According to HSE06, an Y_Zr center (11-fold site) in Bi2Zr6As (P31m) (1-in-18 replacement) has a DOS near EF (about ±0.4 eV) of 0.566 states/eV per atom.

At the PBEsol level, the (110) surface plane of CuAgSc4 (P4/mmm) (film thickness 4.6 Å) shows a surface energy σ of 1.17 J/m^2.

According to r2SCAN, a neutral Si vacancy (site 1 of 2) in NaPd3Si2 (Imm2) (36-atom cell) has an average displacement of first-nearest-neighbor atoms away from the defect site of 0.001 Å and a largest atomic shift in the host crystal of 0.203 Å.

According to r2SCAN+SOC, a H_i^× center in Zn2Pt2Ba (I4/mmm) (supercell of 25 atoms) has a DOS near EF (about ±0.4 eV) of 0.356 states/eV per atom.

According to HSE06, an As_Sb^× center in a sheet of SbAsO3 (relative to the pure elements, supercell of 30 atoms) has an E_form of 0.23 eV.

According to PBEsol, the (100) surface plane of Zn2CdSeTe2 (I-4m2) (film thickness 10.7 Å) has an ionization energy of 5.17 eV.

According to PBEsol, a neutral Sc vacancy in ScPd5Si (P4/mmm) (28-atom cell, from the pure elements) has an E_form of 5.43 eV.

According to PBEsol, a Hg_In center (4-fold site) in In4MnMgS8 (R3m) (1-in-8 replacement) (remark: not the ground state) has a DOS near EF (about ±0.4 eV) of 0.153 states/eV per atom, an electron spin polarization in an energy window around EF of 70.77 %, a net magnetic moment of the simulation cell (spin only) of 8.988 μ_B and a maximum local spin moment of 4.129 μ_B.

According to PBEsol, Al2Cu5Si (I4/mmm) has a lowest optical-branch frequency at the BZ center (negative for an imaginary mode) of 114.6 cm^-1.

According to HSE06, the (100) surface plane of ZnHgMg2Se4 (I-42m) (film thickness 14.8 Å) has a computed Eg (direct) of 2.186 eV.

At the PBEsol level, BiSO3F (P2_1/m) shows a formation energy per atom of -1.53 eV per atom.

Measurements on InSe (layered, R3m) find an electron affinity of 4.45 eV (few layers). According to r2SCAN+D3(BJ), an atomically thin sheet of epsilon-indium(II) selenide (3 layers thick) has a CBM depth below vacuum of 4.51 eV.

At the LDA level, a Ba_K center (site 1 of 2) in TlScK2Cl6 (R3) (1-in-8 replacement) shows a net magnetic moment of the simulation cell (spin only) of 1 μ_B and a maximum local spin moment of 0.170 μ_B.

According to r2SCAN, a Pb_Ge center in Ga2MnBaGe (P2/m) (1-in-6 replacement) (remark: doubtful) has a lattice constant a of 4.849 Å, a unit cell dimension b of 4.825 Å, a c-axis lattice parameter of 4.827 Å, a ⟨d⟩ from the doped site to its 2 NNs of 2.729 Å and a per-atom volume change ΔV/V0 of 8.521 %.

At the PBEsol level, IrCs2FCl5 (I4mm) shows a lowest optical-branch frequency at the BZ center (negative for an imaginary mode) of 14.88 cm^-1.

According to r2SCAN, a V_W^× center (6-fold site) in AlWNb2C2 (P3m1) (relative to the pure elements, supercell of 48 atoms) has an E_form of 1.40 eV.